Simulation summary

HSE run on Gd4BaSi3O13 [P63] finished: computed band gap = 6.18 eV
HSE run on MoZn14Mg6Te3O32 [C2] finished: computed band gap = 3.30 eV
HSE run on Be3ZnSe4 [Cm] finished: computed band gap = 3.37 eV
HSE run on HfTi2O6 [I41/amd] finished: computed band gap = 3.72 eV
r²SCAN run on SnSc15YSi15O56 [C2] finished: computed band gap = 4.31 eV
HSE run on V2CuO6 [P21/c] finished: computed band gap = 3.51 eV
HSE run on CuSbAs2 [P-4m2] finished: computed band gap = 0.00 eV
r²SCAN run on 10H-SiC [P3m1] finished: computed band gap = 2.37 eV; vs observed: SiC (6H, P63mc): band gap 3.0 eV (298 K)
HSE run on WMgO4 [P-1] finished: computed band gap = 6.38 eV; vs observed: WMgO4 (P2/c): band gap 4.95 eV (77 K, excitation threshold of thermally stimulated luminescence)
r2SCANh run on Cu16GeB16Se15S16 [P1] finished: computed band gap = 0.81 eV
r²SCAN run on MgCu4Sn-type Ni4MgLu finished: computed band gap = 0.00 eV
HSE run on ZnTiO3 [C2/m] finished: computed band gap = 3.41 eV; vs observed: ZnTiO3 (R-3): band gap 3.1 eV
HSE run on BiAlO3 [R-3] finished: computed band gap = 4.30 eV
r2SCANh run on RuCd8Cu16Si7Te8S24 [Cm] finished: computed band gap = 1.19 eV
r²SCAN run on ZnTi3O [Cmcm] finished: computed band gap = 0.00 eV
r²SCAN run on Nb2O5 [C2/c] finished: computed band gap = 2.63 eV; vs observed: Nb2O5 (phase not stated): band gap 3.4 eV (approximate)